At the LDA level, Pb3 S2 Se1 in I4/mmm, no. 139 (under biaxial strain of +1% in the (001) plane) shows a frequency of the lowest Γ-point optical mode (negative values denote imaginary frequencies) of -60.48 cm-1.
According to PBEsol, Cl1 Ni2 P1 in P3m1, no. 156 has a volume of 14.7 Å3/atom.
At the PBEsol level, In2AlNSb2 in I-4m2 (-1% biaxial strain in the (001) plane) shows an electronic DOS in a window of about ±0.2 eV centered on the Fermi energy of 0.352 states/eV per atom, an elastic strain energy of 0.749 meV per atom and a direction-averaged in-plane stress σ_ip (positive for tension) of -0.373 GPa.
According to PET-OMat-S (machine-learned potential), ScCrC2 (scandium chromium carbide) in P63/mmc, no. 194 has an E_form of -0.38 eV/atom.
According to PBE, a sheet of MoSe2 (+1.2% uniaxial strain in its plane, at right angles to a shortest lattice vector) has an electron affinity (EA) of 3.93 eV.
At the PBE level, WVO4 (tungsten vanadium oxide) in Cmmm, no. 65 (magnetic ordering: ferromagnetic) shows an E_form of -2.15 eV/atom.
According to PBEsol, InCuO in Aem2 (-0.5% uniaxial strain along [100]) has a longest In bond length in the first coordination shell of 2.557 angstrom and a mean ε_trans of 0.305 %.
According to PET-OMat-S+D3(BJ) (machine-learned potential), Al1 B7 N8 in Imm2, no. 44 (P = 4 GPa) has a volume of 8.6 Å3/atom.
According to PET-MAD-S 1.6 (machine-learned potential), Nb2Ta3 in I4/mmm has a frequency of the lowest Γ-point optical mode (negative values denote imaginary frequencies) of 72.44 cm-1.
At the r2SCAN level, TiSi (titanium monosilicide) in F-43m, no. 216 shows a volume of 24.3 Å3/atom.
At the PBE level, HfIn3N4 (hafnium indium nitride) in Pm-3m, no. 221 (with the lattice vectors of HfSc3N4) shows an electronic DOS in a window of about ±0.2 eV centered on the Fermi energy of 0.250 states/eV per atom.
According to PBEsol, Ni4AuCuSn2 intermetallic in Amm2, no. 38 (+0.5% strain applied along the [100] axis) has a longest Cu bond length in the first coordination shell of 2.807 angstrom and a mean ε_trans of -0.193 %.
According to GFN1-xTB (tight binding), In2Al2P3As in R3m (-3.6% biaxial strain in the (0001) plane) has a volume of 22.7 Å3/atom.
According to r2SCAN+D3(BJ), NaCl-type strontium monotelluride has an isotropic Poisson ratio (VRH) of 0.238, a speed of sound (longitudinal, polycrystalline) of 3.751 km s⁻¹, a transverse acoustic velocity v_T in polycrystalline form of 2.199 km s⁻¹ and a θ_D from elastic constants of 217.8 K.
According to PBEsol, ZrTaC2 (zirconium tantalum carbide) in Pmm2, no. 25 has an electronic DOS in a window of about ±0.4 eV centered on the Fermi energy of 0.273 states/eV per atom.
At the r2SCAN level, Mn3FePd3Ni intermetallic in Imm2, no. 44 (+1.5% strain applied along the [100] axis) (remark: not the ground state) shows an electronic DOS in a window of about ±0.2 eV centered on the Fermi energy of 0.493 states/eV per atom, a spin polarization around the Fermi energy of -45.96 % and a maximum local spin moment of 3.959 Bohr magnetons.
According to LDA, a freestanding sheet of Sc2Te3 (scandium sesquitelluride) (uniaxial Δa/a_0 = +2%, with a the shortest lattice vector) (remark: without LO-TO splitting) has a highest Γ-point phonon frequency of 255 cm-1.
According to PBE0@PBE, BaPbHf2O6 (barium lead hafnium oxide) in P4/mmm, no. 123 (under biaxial strain of -3% in the (001) plane) has a calculated lowest direct bandgap of 5.449 eV.
At the WC level, MgMn2O4 in Cmc21 shows a total magnetic moment per atom of 0.00 μB/atom. In experiments on MgMn2O4 (phase not stated), the saturation moment per atom is 0.029 μB (4.2 K, approximate).
At the PBEsol level, ZrPtSi in Pnma shows a ρ of 10.84 g/cm^3, a mean nearest-neighbour distance of 2.564 angstrom, a length of lattice vector a of 6.578 angstrom, a lattice parameter b of 3.888 angstrom, a lattice constant c of 7.536 angstrom and an average Zr-site bond length (15 nearest neighbors) of 3.040 angstrom. In the lab, it shows a = 6.597, b = 3.902, c = 7.54 Å (powder XRD, on the paper's own axes).
At the HSE06@PBE level, a sheet of HgTaSeS2 shows an electron affinity (EA) of 4.19 eV.
At the LDA level, MnNi2Si (manganese nickel silicide) in P42/mmc, no. 131 (remark: not the ground state) shows a calculated energy band gap of 0.00 eV.
At the SevenNet-l3i5 (machine-learned potential) level, C6 Si5 Sn1 in P3m1, no. 156 (-3% strain applied along the [0001] axis) shows an elastic strain energy of 13.02 meV per atom and a uniaxial tensile stress (negative in compression) of -12.24 GPa.
According to PBE+D3(BJ), MgI2 (magnesium diiodide) in R-3m, no. 166 (under biaxial strain of -2.4% in the (0001) plane) has a volume of 32.4 Å3/atom. Experiment gives unstrained MgI2 (P-3m1) a volume of 34.18 Å³/atom (150 K, diffraction).